DFT results

With SCAN, we obtain for trigonal indium gallium aluminum arsenide (InGaAlAs3) (P3m1, no. 156) a formation energy from the elements of -0.41 eV/atom.

Calculations on trigonal VTi2Si3C6 (P3m1, no. 156) (P = 8 GPa) with r²SCAN yield a near-Fermi-level density of states (DOS, window half-width ≈ 0.4 eV) of 0.267 states/eV per atom.

Calculations on monoclinic cobalt digermanide (CoGe2) (C2/m, no. 12) (+1% isotropic strain within the (001) plane) with HISS yield a computed E_gap of 0.00 eV. Measurements on unstrained CoGe2 (phase not stated) find a band gap of 0 eV (metallic, no gap).

With PBEsol, we obtain for KIrSe2 (R-3m) a hole effective mass mh* harmonically averaged over directions of 0.802 m₀, a VRH shear modulus G of 34.27 GPa, a Hill Young's modulus EH of 86.75 GPa, a c11 of 151.0 GPa and a c12 of 45.13 GPa.

Calculations on cubic Mg-Zn-Pt compound MgZnPt6 (Fm-3m, no. 225) (-0.8% isotropic strain within the (111) plane) with r²SCAN yield an average volume per atom of 14.8 A^3/atom.

With WC, we obtain for tetragonal TaVP2O10 (P4mm, no. 99) (P = 2 GPa) a computed E_gap of 1.50 eV.

Calculations on tetragonal Co-Au-Ni compound CoAu2Ni2 (I4mm, no. 107) with HSE06 yield a magnetic moment of 0.75 μB/atom.

With TASK, we obtain for As4GeS8 (F-43m) (at 4.5 GPa) a threshold energy for strong absorption (10 per micrometer) of 2.176 eV, an optical reflectivity at a wavelength of 589 nm of 38.12 %, a n at 589 nm of 4.207, an imaginary part of the refractive index at 589 nm of 0.287, a n at 193 nm of 1.458 and an imaginary part of the refractive index at 193 nm of 2.236.

Calculations on monoclinic La2Mn2CSi2 (C2/m, no. 12) with TM (remark: doubtful: the average over energy may be far from the value at the Fermi level itself, and can even change the other way) yield a near-Fermi-level density of states (DOS, window half-width ≈ 0.2 eV) of 0.846 states/eV per atom.

Calculations on tetragonal Ni-Pd-Cu-In compound Ni2PdCuIn8 (P422, no. 89) with PET-OMat-S (machine-learned potential) (remark: without LO-TO splitting) yield a highest optical phonon frequency at Γ of 186 cm⁻¹.

With PBEsol, we obtain for Lu2ZnPtO6 (C2/m) an average volume per atom of 11.6 A^3/atom.

With rMS-RPBEl, we obtain for K2NiF4-type calcium orthosilicate (I4/mmm, no. 139) an average volume per atom of 11.0 A^3/atom. In the lab, Ca2SiO4 (P21/c) shows a volume of 12.33 Å³/atom (diffraction).

With PET-OMat-S (machine-learned potential), we obtain for CuAu-ordered copper thiogallate (P-4m2, no. 115) a VRH shear modulus G of 35.67 GPa, a Hill Young's modulus EH of 92.61 GPa, a c11 of 134.5 GPa, a c12 of 34.44 GPa, a c13 of 60.93 GPa and a c33 of 107.4 GPa.

With vdW-DF2, we obtain for orthorhombic iron cobalt germanide (FeCo3Ge) (Cmcm, no. 63) (P = 4 GPa) a magnetic moment of 1.27 μB/atom.

Calculations on orthorhombic Co-Fe compound CoFe (Pmma, no. 51) with PBEsol+SOC (remark: not the ground state) yield a near-Fermi-level density of states (DOS, window half-width ≈ 0.2 eV) of 1.794 states/eV per atom, a maximum site-projected spin moment of 0.889 μ_B and a maximum magnitude of the site-projected orbital moment of 0.023 μ_B. When CoFe (Pm-3m) is measured, the ordered moment is 2.8 μB (for Fe, ordered alloy, approximate, neutron diffraction and magnetization).

Calculations on CaGa2Se2Te2 (Cccm) with r²SCAN yield a lowest Γ-point phonon frequency excluding acoustic modes (imaginary reported as negative) of 35.26 cm⁻¹, an average electronic part of the relative permittivity of 7.369 and a zero-frequency electronic refractive index (directional average) of 2.715.

Calculations on orthorhombic Mo-Pt-Al compound MoPtAl (Cmmm, no. 65) with r²SCAN yield an average volume per atom of 15.2 A^3/atom.

With PBEsol, we obtain for tetragonal Pt-Co-Ni compound Pt4CoNi (P4/nmm, no. 129) a near-Fermi-level density of states (DOS, window half-width ≈ 0.4 eV) of 1.218 states/eV per atom, a spin polarization near the Fermi level of -35.35 % and a maximum site-projected spin moment of 2.010 μ_B.

Calculations on orthorhombic Zn-Bi compound ZnBi (Pmma, no. 51) with vdW-DF2 yield a near-Fermi-level density of states (DOS, window half-width ≈ 0.2 eV) of 0.464 states/eV per atom.

Calculations on orthorhombic Mn-Co-Ga compound MnCo4Ga3 (Pmmm, no. 47) with r²SCAN (remark: doubtful) yield a magnetic moment of 0.62 μB/atom.

Calculations on monoclinic Ge4Si5C3 (Cm, no. 8) with r²SCAN yield an average volume per atom of 19.3 A^3/atom.

Calculations on tetragonal barium zinc antimonide (BaZnSb2) (P4/nmm, no. 129) (+2.4% biaxial (001) strain at constant perpendicular cell length) with MS-B86bl (remark: doubtful) yield a near-Fermi-level density of states (DOS, window half-width ≈ 0.2 eV) of 0.154 states/eV per atom.

Calculations on Co2NiIrAl4 (Pmm2) with HISS yield a near-Fermi-level density of states (DOS, window half-width ≈ 0.2 eV) of 0.182 states/eV per atom, a spin polarization near the Fermi level of -3.29 % and a maximum site-projected spin moment of 1.419 μ_B.

With r²SCAN, we obtain for SbAs3Te6 (P21/m) an average volume per atom of 32.7 A^3/atom.

With r²SCAN, we obtain for LaFeO3 (R-3c) (spins parallel) a magnetic moment of 0.99 μB/atom. In experiments on LaFeO3 (orthorhombic perovskite, Pnma), the saturation moment per atom is 0.0088 μB (single crystal, in a saturating field, weak ferromagnetic moment of canted antiferromagnet, bulk).

Calculations on anti-ThCr2Si2-type Gd2BiO2 with HSE06 yield a near-Fermi-level density of states (DOS, window half-width ≈ 0.2 eV) of 0.104 states/eV per atom, a spin polarization near the Fermi level of -1.60 % and a maximum site-projected spin moment of 6.926 μ_B.

Calculations on tetragonal Mn-Fe-Pt compound Mn5Fe2Pt7 (P4/mmm, no. 123) with r²SCAN (remark: not the ground state) yield a near-Fermi-level density of states (DOS, window half-width ≈ 0.4 eV) of 0.495 states/eV per atom, a spin polarization near the Fermi level of -47.58 % and a maximum site-projected spin moment of 4.189 μ_B.

With r²SCAN, we obtain for tetragonal Co-Zn-Ga compound Co4ZnGa3 (P4/mmm, no. 123) a near-Fermi-level density of states (DOS, window half-width ≈ 0.2 eV) of 0.324 states/eV per atom, a VRH shear modulus G of 102.9 GPa, a Hill Young's modulus EH of 262.9 GPa, a c11 of 292.5 GPa, a c12 of 152.8 GPa and a c13 of 148.7 GPa.

Calculations on hexagonal Ce-Pd-Zn compound CePd2Zn3 (P6/mmm, no. 191) (in the CeFe2Zn3 lattice) with PBEsol yield a computed E_gap of 0.00 eV.

Calculations on hexagonal Bi2Si3O9 (P6_3/m, no. 176) (P = 6 GPa) with DD-RSH-CAM yield a computed lowest direct bandgap of 6.328 eV.

With TASK, we obtain for K3TaSeTe3 (R3m) (+1% uniaxial strain along [0001], other dimensions held) a computed lowest direct bandgap of 2.268 eV.

With MACE-MPA-0 (machine-learned potential), we obtain for rhombohedral In2Al3AsP4 (R3m, no. 160) (+1.6% biaxial (0001) strain at constant perpendicular cell length) an E_strain of 7.023 meV per atom and a half-trace of the in-plane stress tensor (compression negative) of 2.905 GPa.